formula  symmetry  system  functional  remark  result  experiment
As<sub>4</sub>Ga<sub>3</sub>In<sub>2</sub>Sb  Cm  -  DFT (PBEsol)  -  a 13.88 Å; lattice parameter b 4.195 Å; c lattice constant 10.27 Å; density 5.484 g/cm^3; mean NN distance 2.511 Å; lattice parameter β (conventional cell) 119.4 degrees  -
N<sub>4</sub>Ti<sub>3</sub>W  P-3m1  V<sub>Ti</sub>[0] (site 2 of 2), 32-atom simulation cell, with respect to the elemental phases  DFT-LDA  -  E<sub>f</sub> 3.94 eV  -
D0a Ni<sub>3</sub>Ta (100)  -  4.3 Å slab  DFT (PBE)  -  workfunction 4.89 eV  -
Se<sub>6</sub>Sn<sub>2</sub>Ti  -  I<sub>Se</sub> (next to 3 Sn) in a sheet, sublattice concentration 1/18  MACE-MPA-0 (machine-learned potential)  -  ΔE<sub>sub</sub> -0.32 eV  -
Na<sub>3</sub>OS<sub>2</sub>  P3  -  DFT (PBE)  -  E<sub>form</sub> -1.08 eV/atom  -
C<sub>2</sub>Nb<sub>3</sub>  P4/mbm  -  PET-OMAD-S (machine-learned potential)  -  volume per atom 11.8 Å3/atom  -
CdF<sub>4</sub>Pb  R-3m  -  PET-MAD-S 1.6 (machine-learned potential)  -  arithmetic mean of the Voigt and Reuss shear moduli 23.07 GPa; VRH Young's modulus 63.66 GPa; elastic stiffness c11 108.2 GPa; elastic stiffness c12 75.67 GPa; elastic stiffness c13 74.38 GPa; elastic stiffness c33 130.2 GPa  -
ordered Ge<sub>0.2</sub>Si<sub>0.8</sub>  C2/m  -  DFT (PBE)  -  a 6.774 Å; lattice parameter b 3.913 Å; c lattice constant 16.09 Å  -
CaN<sub>2</sub>ScTl  R3m  -  DFT (PBE)  -  calculated energy band gap 1.85 eV  -
CdMg<sub>2</sub>O<sub>4</sub>Zn  P3m1  V<sub>O</sub>[0] (next to 3 Cd and 1 Mg), 32-atom supercell  DFT (PBE)  -  average outward displacement of the defect's nearest neighbors -0.039 Å; largest host-atom relaxation distance 0.638 Å  -
α-PbO2-type stannic oxide (100)  Pbcn  7.1 Å slab  r2SCAN meta-GGA  -  EA 6.47 eV  SnO2 (P42/mnm): electron affinity 4.9 eV
Ti4MoN5  C2/m  -  DFT-LDA  -  density of states within about 0.4 eV of the Fermi energy 0.405 states/eV per atom  -
RbZnCl3  P63/mmc  -  MACE-MPA-0+D3(BJ) (machine-learned potential)  -  bulk modulus B 21 GPa  -
ZrCo6Si6  P6/mmm  -  WC  -  volume per atom 11.8 Å3/atom  -
elemental silicon (111)  -  9.5 Å thick hydrogen-passivated film  DFT (PBE)  -  z<sub>max</sub> − z<sub>min</sub> of the non-H nuclei in the slab 7.039 Å; minimum pair distance r<sub>min</sub> (H atoms omitted) 2.359 Å  -
CO2  P3221  (0001) surface, 6.1 Å film  HSE06@PBE  -  IP 10.61 eV  -
CO<sub>4</sub>Si  C222<sub>1</sub>  -  DFT (PBEsol)  -  bulk modulus B 53 GPa  -
Mn2NiAg  P4/mmm  (110) surface, 4.1 Å film  DFT (PBE)  -  surface energy 1.33 J/m2  -
ordered MoS<sub>1.5</sub>Se<sub>0.5</sub>  Pm  nanosheet, 2 monolayers  HSE06@PBE  -  calculated energy band gap 1.56 eV  MoS1.5Se0.5 (alloy, P63/mmc): optical gap 1.79 eV (1 layer, photoluminescence)
Fe<sub>4</sub>Ni (001)  I4/mmm  7.1 Å slab  revPBE  doubtful: it includes the strain energy of another functional's geometry  surface energy 2.63 J/m2  -
zirconium oxide  P4<sub>2</sub>/nmc  vanadium replacing Zr, sublattice concentration 1/8  WC  doubtful: it includes the strain energy of another functional's geometry  ΔE<sub>sub</sub> 3.95 eV  -
PtSiTi (110)  F-43m  10.4 Å slab  HSEsol  doubtful: the step to a band edge, which was taken from another method's bands, may not hold here  calculated energy band gap 0.53 eV  -
vacancy-ordered double perovskite cesium hexaiodozirconate (111)  -  6.7 Å slab  WC  -  calculated energy band gap 1.93 eV  -
ordered ZnS<sub>0.6</sub>Se<sub>0.4</sub>  R3m  -  Stillinger-Weber (force field)  -  volume per atom 21.0 Å3/atom  -